Compound	Space group	Case	Theory	Remark	Result	experiment
WMoAl10	P312	-1% uniaxial strain along [11-20]	GGA-PBEsol	-	lattice constant c 8.844 Å; density 5.046 g/cm³; mean distance to the nearest neighbour 2.735 Å; shortest distance from Mo to its first shell of neighbours 2.731 Å; longest distance from Mo to its first shell of neighbours 2.826 Å; mean transverse strain 0.208 %	-
RbI (rubidium iodide)	Fm-3m, No. 225	lattice parameters set to RbBr values	r²SCAN	-	static permittivity 4.0	unstrained RbI (NaCl type, Fm-3m): static permittivity = 5
ordered SnS1.5Se0.5	Cm, No. 8	-	PBE+D3(BJ)	-	shortest distance from Sn to its first shell of neighbours 2.579 Å; longest distance from Sn to its first shell of neighbours 2.706 Å	-
InGa2Sb3	R3, No. 146	-	MACE-MPA-0 (machine-learned potential)	without LO-TO splitting	top optical phonon 200 cm-1	-
h-boron nitride	P63/mmc, No. 194	at 2 GPa	DFT-LDA	-	theoretical smallest direct gap 3.188 eV	BN (hexagonal (layered), P63/mmc): smallest direct gap = 6.42 eV (film, 300 K, photocurrent excitation spectroscopy)
ellisite (Tl3AsS3)	-	at 2 GPa	r²SCAN	-	volume 25.6 Å³/atom	Tl3AsS3 (R3m) at ambient pressure: volume = 26.41 Å³/atom (diffraction)
ordered Sn0.5Ge0.5SSe	P3m1, No. 156	-	rVV10	-	elastic constant C44 8.40 GPa; Poisson's ratio (Hill average) 0.307	-
Al3PAsSb	P3m1, No. 156	-	GGA-PBEsol	doubtful	static permittivity 12.1	-
Nb3VO8	Cmmm, No. 65	uniaxial [010] strain of -3%	r²SCAN	not the ground state	lattice constant a 6.684 Å; lattice constant b 6.564 Å; lattice constant c 6.165 Å; density 5.620 g/cm³; mean distance to the nearest neighbour 1.978 Å; shortest distance from O to its first shell of neighbours 1.924 Å	-
ordered CdSe0.5S0.5	P-4m2, No. 115	uniaxial [100] strain of +1%	PBE0@PBE	-	theoretical smallest direct gap 2.342 eV	-
ordered W0.5Mo0.5O3	P4mm, No. 99	-	GGA-PBE	-	theoretical band gap 0.20 eV	-
rutile TiO2	P42/mnm	+3% biaxial strain in the (001) plane	GGA-PBE	-	theoretical smallest direct gap 1.968 eV	unstrained TiO2 (rutile, P42/mnm): smallest direct gap = 3.2 eV
HfNbRu2Mo4	P4/mmm, No. 123	-	SevenNet-0 (machine-learned potential)	-	bulk modulus 231 GPa	-
Y2MnSe4	Fd-3m	-	HSE	-	net moment 0.71 μB/atom	-
ordered Cd0.5Zn0.5S0.5Se0.5	P3m1, No. 156	-	PBEsol+D3(BJ)	-	theoretical smallest direct gap 0.682 eV	Cd0.5Zn0.5S0.5Se0.5 (wurtzite, P63mc): band gap = 2.45 eV (film, 300 K, optical transmission)
Fe2Ni	P-3m1	+2% biaxial strain in the (0001) plane	PET-OMat-S (machine-learned potential)	-	energy relative to the unstrained cell 8.403 meV/atom; mean in-plane stress, positive in tension 5.492 GPa	-
LaTaO4	P-4m2	-	DFT-LDA	-	theoretical smallest direct gap 2.442 eV	-
rutile hafnium dioxide	-	-	GGA-PBE	-	lattice constant a 4.860 Å; lattice constant c 3.224 Å; density 9.181 g/cm³; mean distance to the nearest neighbour 2.095 Å	HfO2 (tetragonal, P42/nmc): density = 10.01 g/cm³ (high-temperature phase)
YSc6InN8	Pmm2, No. 25	+1.5% biaxial strain in (001), no Poisson relaxation	GGA-PBE	-	mean electron mass 0.29 m_e	-
Bi3GaO6	R3, No. 146	-	MACE-MPA-0+D3(BJ) (machine-learned potential)	-	bulk modulus 91 GPa	-
Nb3V3Sn2	R32, No. 155	biaxially strained by +1.6% in the (0001) plane	WC	-	volume 17.0 Å³/atom	-
Zr3GeO8	I-42m, No. 121	biaxially strained by -1.6% in the (001) plane	PET-OMat-S (machine-learned potential)	-	energy relative to the unstrained cell 8.423 meV/atom; mean in-plane stress, positive in tension -7.607 GPa	-
Sn2GeSe6	-	sheet	r2SCAN+D3(BJ)	-	theoretical smallest direct gap 1.158 eV	-
Ti2TaMoCo8	P3m1	-	PET-OMat-S (machine-learned potential)	-	shear modulus (Hill average) 87.24 GPa; Young's modulus (Hill average) 226.1 GPa; elastic constant C11 335.5 GPa; elastic constant C12 118.3 GPa; elastic constant C13 109.4 GPa; elastic constant C33 318.5 GPa	-
Fe4Co3Ni	Cmmm	-	GGA-PBE	-	net moment 2.12 μB/atom	-
paraelectric lithium tantalate	-	-	HSE06+D3(BJ)	-	theoretical band gap 4.83 eV	LiTaO3 (R3c): band gap = 4.7 eV
hexagonal close-packed yttrium	-	-	GGA-PBEsol	-	volume 31.2 Å³/atom	volume = 33.01 Å³/atom (diffraction)
Ru (ruthenium metal)	Im-3m, No. 229	-	GGA-PBE	-	density of states within about 0.2 eV of the Fermi level 2.020 states/eV per atom; mean Fermi velocity 3.605 10⁵ m/s	-
MgZrO3	P4mm	-	mBJ	doubtful	hole mass (harmonic mean over directions) 1.918 m_e	-
ordered Hf0.25Ti0.75Si	P21/m, No. 11	-	GGA-PBEsol	-	density 5.977 g/cm³; mean distance to the nearest neighbour 2.491 Å; lattice constant a 6.575 Å; lattice constant b 3.655 Å; lattice constant c 10.05 Å; β of the conventional cell 90.55 °	-
WSiC2	P63mc, No. 186	biaxially strained by +1.5% in the (0001) plane	DFT-LDA	-	theoretical band gap 0.00 eV	-
FeSe	P63/mmc	no spin	MS2	-	theoretical band gap 0.00 eV	-